DFT results

At the PET-OMAD-S (machine-learned potential) level, ordered Rb0.5Li0.5GaS2 (I-4) shows an elastic constant C44 of 12.72 GPa, a Poisson's ratio (Hill average) of 0.334, a longitudinal speed of sound in a polycrystal of 3.871 km/s, a transverse speed of sound in a polycrystal of 1.931 km/s and an elastic Debye temperature of 225.8 K.
At the TM level, TiAu2 (I4/mmm) shows a density of states within about 0.2 eV of the Fermi level of 0.503 states/eV per atom, a mean Fermi velocity of 2.680 10⁵ m/s, a spin polarisation near the Fermi level of 41.89 % and a largest spin moment on one atom of 0.317 μB.
According to PBEsol, Sr2MgBi2 (Cmc21) has an energy of formation of -0.81 eV per atom.
At the PET-OMAD-S (machine-learned potential) level, ordered Ga1.5Al0.5NAs (Cm) shows a lowest optical phonon at the zone centre (negative if imaginary) of 55.50 cm⁻¹.
At the MACE-MPA-0 (machine-learned potential) level, ZrSiO4 (P63mc) shows a volume of 24.2 Å³ per atom. When ZrSiO4 (I41/amd) is measured, the volume is 10.94 Å³/atom (diffraction).
According to LDA, Ba2RhTaO6 (Fm-3m) (remark: doubtful) has a mean electronic relative permittivity of 6.734 and a long-wavelength refractive index (mean over directions) of 2.595.
At the MACE-MPA-0+D3(BJ) (machine-learned potential) level, ScLu2AlO6 (C2/m) shows a bulk modulus of 177 GPa.
According to PET-MAD-S 1.6 (machine-learned potential), Pd3In (P63/mmc) has a volume of 16.0 Å³ per atom.
According to HSE06, ZrZnAl2 (P4/mmm) (in the ZrAuAl2 lattice) has a density of states within about 0.2 eV of the Fermi level of 0.202 states/eV per atom.
According to SOGGA11-X, YAgO2 (P63/mmc) (at 4 GPa) has a calculated band gap of 6.00 eV.
At the MACE-MPA-0 (machine-learned potential) level, L12 TiIr3 (Pm-3m) (-2% biaxial strain in the (111) plane) shows a volume of 14.2 Å³ per atom. Experiment gives unstrained TiIr3 (Pm-3m) a volume of 14.21 Å³/atom (diffraction).
According to r2SCAN, NaICl (P1) has a bulk modulus of 13 GPa.